cubic Al₄As₃Sb [P4̄3m] was studied in PBEsol, where its shear modulus equals 36 GPa and its Young's modulus equals 92 GPa.
Within r²SCAN+U, tetragonal strontium cobalt vanadate [I4₁/acd] is found to have a shear modulus of 39 GPa and a Young's modulus of 103 GPa.
When Al2Mn3O12Si3 (Ia-3d) is measured, the shear modulus is 96.3 GPa (Brillouin scattering). cubic Al₂Mn₃O₁₂Si₃ [Ia3̄d] was studied in r²SCAN+U, where its shear modulus equals 95 GPa and its Young's modulus equals 242 GPa.
Within PBEsol, monoclinic Cu₈Ga₇O₁₆Sb [C2/m] is found to have a shear modulus of 54 GPa and a Young's modulus of 144 GPa.
monoclinic Ba₂Ir₃O₈ [C2/m] was studied in r²SCAN+rVV10, where its shear modulus equals 21 GPa and its Young's modulus equals 60 GPa.
In experiments on Ta0.6W0.4 (alloy, Im-3m), the Young's modulus is 290 GPa (polycrystal, powder metallurgy, read from smoothed curve). Within PBEsol, tetragonal Ta₃W₂ [I4/mmm] is found to have a shear modulus of 72 GPa and a Young's modulus of 198 GPa.
Ag2CdGeTe2S2 [C2] was studied in r²SCAN+rVV10, where its shear modulus equals 14 GPa and its Young's modulus equals 39 GPa.
Within r²SCAN+rVV10, monoclinic Al₃₁Bi₁₆FeP₁₆ [C2] is found to have a shear modulus of 36 GPa and a Young's modulus of 91 GPa.
Within r2SCAN, orthorhombic CoGaZr [Imma] is found to have a shear modulus of 70 GPa and a Young's modulus of 178 GPa.
Within r2SCAN, triclinic Mg₃Al₄Ir(HPO₄)₄(PO₄)₄·8H₂O [P1] is found to have a shear modulus of 28 GPa and a Young's modulus of 68 GPa.
Within r2SCAN, rhombohedral F₄₈PrTi₇Zn₈ [R3̄] is found to have a shear modulus of 25 GPa and a Young's modulus of 53 GPa.
La2Ni3Ge [R-3m] was studied in r2SCAN, where its shear modulus equals 21 GPa and its Young's modulus equals 60 GPa.
HfFe31Pd32 [I4/mmm] was studied in r2SCAN, where its shear modulus equals 72 GPa and its Young's modulus equals 190 GPa.
Within r2SCAN, tetragonal Ru₂SiW [P4/mmm] is found to have a shear modulus of 159 GPa and a Young's modulus of 407 GPa.
Within r²SCAN+rVV10, monoclinic AgSbTe [C2/m] is found to have a shear modulus of 10 GPa and a Young's modulus of 26 GPa.
orthorhombic HfN₂Zr₂ [Immm] was studied in r2SCAN, where its shear modulus equals 104 GPa and its Young's modulus equals 267 GPa.
Within r2SCAN, pyrite-type platinum(IV) oxide is found to have a shear modulus of 147 GPa and a Young's modulus of 377 GPa.
MnAs2Se4 [R-3m] was studied in r²SCAN+rVV10, where its shear modulus equals 21 GPa and its Young's modulus equals 55 GPa.
monoclinic CuRbTe₂ [P2₁/c] was studied in r²SCAN+rVV10, where its shear modulus equals 11 GPa and its Young's modulus equals 29 GPa.
Within r²SCAN+rVV10, cubic Al₁₆Pd₇Sc₆ [Fm3̄m] is found to have a shear modulus of 70 GPa and a Young's modulus of 177 GPa.
rhombohedral NiO₂Zn [R3̄m] was studied in r²SCAN+U, where its shear modulus equals 85 GPa and its Young's modulus equals 225 GPa.
orthorhombic Bi₃Sc₄Se [Cmmm] was studied in r²SCAN+rVV10, where its shear modulus equals 42 GPa and its Young's modulus equals 105 GPa.
monoclinic Au₂NaRb₂ [C2/c] was studied in r2SCAN, where its shear modulus equals 8 GPa and its Young's modulus equals 20 GPa.
Within r²SCAN+rVV10, IrAl31Sb8As24 [R3m] is found to have a shear modulus of 38 GPa and a Young's modulus of 98 GPa.